formula, space group, case, functional, atomic volume [Å3/atom], measured
HfAu2, I4/mmm, -, PET-OMAD-S (machine-learned potential), 17.9, -
In5AsAlP7, R3m, -2% biaxial strain in the (0001) plane, r2SCAN meta-GGA, 23.8, -
trigonal Al6P2AsSb3, No. 156, -, HSE06 hybrid DFT, 25.1, -
orthorhombic Y2Sc2BiS3, No. 65, -, vdW-DF-cx, 21.3, -
TiZnMg2, P4/mmm, -, r2SCAN meta-GGA, 17.8, -
monoclinic Fe9CoPt2, No. 12, +3% (001) biaxial strain, DFT (PBEsol), 12.5, -
trigonal La2Y3ScSe9, No. 156, -, HSE06 hybrid DFT, 27.2, -
trigonal Mg3SSe2, No. 156, -, r2SCAN meta-GGA, 24.9, -
tetragonal MgIn2SnN4, No. 121, -, HSE06 hybrid DFT, 14.7, -
rhombohedral Be2HgZn2Se5, No. 160, -1.5% uniaxial strain parallel to [11-20], DFT (PBEsol), 21.2, -
Mn2Ga2AlIn, Cm, -, DFT (PBEsol), 16.6, -
Ru6CoIr, Pm-3, -, r2SCAN meta-GGA, 13.8, -
trigonal Pt2Ni3Pb4, No. 156, -, SevenNet-0 (machine-learned potential), 19.8, -
monoclinic RbKOsO2F4, No. 8, under 12 GPa pressure, r2SCAN meta-GGA, 12.7, -
tetragonal Al7PSb6, No. 119, -, r2SCAN meta-GGA, 28.1, -
rhombohedral KBa2O6I, No. 148, -0.8% uniaxial strain parallel to [11-20], DFT (PBEsol), 16.1, -
monoclinic LaY3Ge2Mo2O16, No. 5, +1.5% (010) biaxial strain, MACE-MPA-0 (machine-learned potential), 13.0, -
cubic GeTe, No. 225, -, MACE-MPA-0 (machine-learned potential), 27.1, volume 27.27 Å³/atom (diffraction)
hexagonal W3Se4, No. 176, -, r2SCAN+SOC, 20.6, -
rhombohedral RbYO2, No. 166, -, DFT (PBEsol), 16.7, -
triclinic C7H5I2NO2, No. 2, -, rVV10, 13.2, -
hexagonal BaCu2Si, No. 194, -, PET-OMAD-S (machine-learned potential), 20.8, -
rhombohedral MgSnSi2O6, No. 148, "75% unlike-species pairs, R3 ordering", rev-vdW-DF2, 12.6, -
tetragonal Zr2MnZn, No. 123, under 7.5 GPa pressure, DFT (PBEsol), 15.8, -